First-principles data

| compound | symmetry | case | functional | mean atomic volume [A^3/atom] | measured |
|---|---|---|---|---|---|
| alpha-WO3 | P4/nmm, No. 129 | (100) biaxial strain, ε = -1.5% | PBEsol | 13.7 | unstrained WO3 (P4/nmm): volume 13.83 Å³/atom (diffraction) |
| trigonal CaZn2Sb2 | P-3m1, No. 164 | - | r2SCAN | 25.6 | volume 25.50 Å³/atom (diffraction) |
| WSiC2 | P63mc | -1.5% biaxial strain in the (0001) plane | PBE | 11.5 | - |
| cubic Nb3Sn | Pm-3m, No. 221 | under 6 GPa pressure | PBE | 18.2 | Nb3Sn (Pm-3n) at ambient pressure: volume 18.33 Å³/atom (diffraction) |